Calculated properties

We ran BLYP on Co1 Mn1 Ni2 (Pmmm) and found that its density of states within about 0.2 eV of the Fermi level is 0.933 states/eV per atom, its mean Fermi velocity is 2.669 10⁵ m/s, its spin polarisation near the Fermi level is -24.24 % and its largest spin moment on one atom is 3.201 μB.
Experimentally, FeNi (alloy, Fm-3m) has an ordered moment of 2.6 μB (for Fe, neutron diffuse scattering). We ran DFT-PBEsol on L10 FeNi (P4/mmm) and found that its density of states within about 0.2 eV of the Fermi level is 0.640 states/eV per atom, its mean Fermi velocity is 4.582 10⁵ m/s, its spin polarisation near the Fermi level is -29.76 % and its largest spin moment on one atom is 2.529 μB.
We ran optB88-vdW on W2S3Se (P3m1) (remark: doubtful) and found that its density of states within about 0.2 eV of the Fermi level is 0.346 states/eV per atom.
We ran DFT-PBEsol on Mg7 Zr1 (Fm-3m) (remark: doubtful) and found that its density of states within about 0.2 eV of the Fermi level is 0.947 states/eV per atom.
When TiNbCu3 (I4mm) (+0.5% biaxial strain in the (001) plane) is calculated with DFT-PBEsol, the density of states within about 0.2 eV of the Fermi level is 0.592 states/eV per atom, the spin polarisation near the Fermi level is 1.69 %, the largest spin moment on one atom is 0.178 μB, the energy relative to the unstrained cell is 0.235 meV/atom and the mean in-plane stress, positive in tension is 0.714 GPa.
When Ta3Ag (P2/m) is calculated with DFT-PBEsol, the density of states within about 0.2 eV of the Fermi level is 0.880 states/eV per atom and the mean Fermi velocity is 3.695 10⁵ m/s.
When Cr1 Re1 S6 (P4/m) is calculated with DFT-PBEsol, the density of states within about 0.2 eV of the Fermi level is 0.449 states/eV per atom.
When Ag2 Al1 Mg1 (Fm-3m) is calculated with DFT (r2SCAN), the density of states within about 0.2 eV of the Fermi level is 0.196 states/eV per atom and the mean Fermi velocity is 13.75 10⁵ m/s.
We ran optB88-vdW on Nb1 S2 (P-3m1) (+3% biaxial strain in the (0001) plane) and found that its density of states within about 0.2 eV of the Fermi level is 0.748 states/eV per atom, its mean Fermi velocity is 3.760 10⁵ m/s, its energy relative to the unstrained cell is 19.95 meV/atom and its mean in-plane stress, positive in tension is 4.981 GPa.
We ran DFT (LDA) on ThIrAl (P-62m) and found that its density of states within about 0.2 eV of the Fermi level is 0.591 states/eV per atom.
When Ge1 Ni3 Pt1 Si3 (Pm) is calculated with rVV10, the density of states within about 0.2 eV of the Fermi level is 0.356 states/eV per atom.
We ran DFT (LDA) on Ba1 In1 Sc1 Si2 (Cmmm) and found that its density of states within about 0.2 eV of the Fermi level is 0.522 states/eV per atom.
As measured, CrSb (P63/mmc) has an ordered moment of 2.7 μB (for Cr, 298 K, neutron diffraction). When NiAs-type CrSb is calculated with DFT (r2SCAN), the density of states within about 0.2 eV of the Fermi level is 0.395 states/eV per atom, the mean Fermi velocity is 5.432 10⁵ m/s, the spin polarisation near the Fermi level is 52.40 % and the largest spin moment on one atom is 3.219 μB.
When Au (Fm-3m) is calculated with PW91, the density of states within about 0.2 eV of the Fermi level is 0.290 states/eV per atom and the mean Fermi velocity is 13.31 10⁵ m/s.
We ran LDA (VWN) on Cr1 N2 W1 (P3m1) (on the lattice of WMoN2) and found that its density of states within about 0.2 eV of the Fermi level is 0.431 states/eV per atom, its mean Fermi velocity is 2.489 10⁵ m/s, its spin polarisation near the Fermi level is 8.51 % and its largest spin moment on one atom is 1.619 μB.
When Nb6 Sn1 Zn1 (Pm-3) is calculated with DFT-PBE (remark: doubtful: the k-mesh, or the interpolation on it, may be too coarse), the density of states within about 0.2 eV of the Fermi level is 1.530 states/eV per atom.
When Ba2ZrRuO6 (P4/mmm) is calculated with vdW-DF-C09, the density of states within about 0.2 eV of the Fermi level is 0.469 states/eV per atom, the spin polarisation near the Fermi level is 3.35 % and the largest spin moment on one atom is 0.209 μB.
When Al5 Cu3 Ni2 (P4/mmm) (+4.5% shear strain between [001] and [100]) is calculated with DFT-PBE, the density of states within about 0.2 eV of the Fermi level is 0.230 states/eV per atom, the energy relative to the unstrained cell is 8.081 meV/atom and the shear stress is 4.604 GPa.
We ran DFT-PBEsol on S3 Se3 Sn2 Ti1 (P3m1) (at 0.5 GPa) and found that its density of states within about 0.2 eV of the Fermi level is 0.109 states/eV per atom.
When C1 Si1 (I-4m2) (+1% biaxial strain in the (001) plane) is calculated with DFT (r2SCAN), the density of states within about 0.2 eV of the Fermi level is 0.245 states/eV per atom and the mean in-plane stress, positive in tension is 1.090 GPa.
When Ag1 Ge1 Hf1 (I4/mmm) is calculated with DFT-PBEsol, the density of states within about 0.2 eV of the Fermi level is 0.242 states/eV per atom.
In experiments on unstrained Co0.75Mn0.25 (alloy, Fm-3m), the ordered moment is 0.6 μB (for Co, average moment). We ran DFT-PBEsol on Co3 Mn1 (R-3m) (-1.5% biaxial strain in the (0001) plane) and found that its density of states within about 0.2 eV of the Fermi level is 1.303 states/eV per atom, its mean Fermi velocity is 2.609 10⁵ m/s, its spin polarisation near the Fermi level is -35.85 %, its largest spin moment on one atom is 2.576 μB, its energy relative to the unstrained cell is 7.845 meV/atom and its mean in-plane stress, positive in tension is -7.248 GPa.
We ran DFT-PBE on PtZn2 (Fm-3m) and found that its density of states within about 0.2 eV of the Fermi level is 0.290 states/eV per atom, its mean Fermi velocity is 10.41 10⁵ m/s, its shear modulus (Hill average) is 12.54 GPa, its Young's modulus (Hill average) is 36.17 GPa, its elastic constant C11 is 117.7 GPa and its elastic constant C12 is 97.76 GPa.
When Hf1 N1 Ti1 (Cmmm) (+1.2% uniaxial strain along [010]) is calculated with DFT-PBE, the density of states within about 0.2 eV of the Fermi level is 0.474 states/eV per atom, the energy relative to the unstrained cell is 2.209 meV/atom and the uniaxial stress, positive in tension is 3.957 GPa.
We ran DFT-PBE on C2 Mo1 Si1 (P63mc) and found that its density of states within about 0.2 eV of the Fermi level is 0.446 states/eV per atom.
We ran DFT-PBEsol on Ba2 O6 Ru1 Sn1 (P4/mmm) and found that its density of states within about 0.2 eV of the Fermi level is 0.453 states/eV per atom.
We ran WC on Co1 Pb2 S4 Zn1 (P4/mmm) (at 3 GPa) and found that its density of states within about 0.2 eV of the Fermi level is 0.560 states/eV per atom, its spin polarisation near the Fermi level is -71.17 % and its largest spin moment on one atom is 1.310 μB.
When Al6 Nb1 Ti1 (Cmmm) is calculated with WC, the density of states within about 0.2 eV of the Fermi level is 0.316 states/eV per atom.
When Ti5Al2C3 (R-3m) (+1% biaxial strain in the (10-10) plane) is calculated with DFT (LDA), the density of states within about 0.2 eV of the Fermi level is 0.336 states/eV per atom.
When Hf1 N1 (Fm-3m) (on the lattice of NbN) is calculated with optB88-vdW, the density of states within about 0.2 eV of the Fermi level is 0.279 states/eV per atom and the mean Fermi velocity is 11.71 10⁵ m/s.
We ran DFT (LDA) on Fe1 H1 S2 (Cmcm) (at 3 GPa) (remark: doubtful) and found that its density of states within about 0.2 eV of the Fermi level is 0.730 states/eV per atom.
We ran DFT-PBEsol on Al1 Ga3 N2 Sb2 (Cmm2) and found that its density of states within about 0.2 eV of the Fermi level is 0.301 states/eV per atom.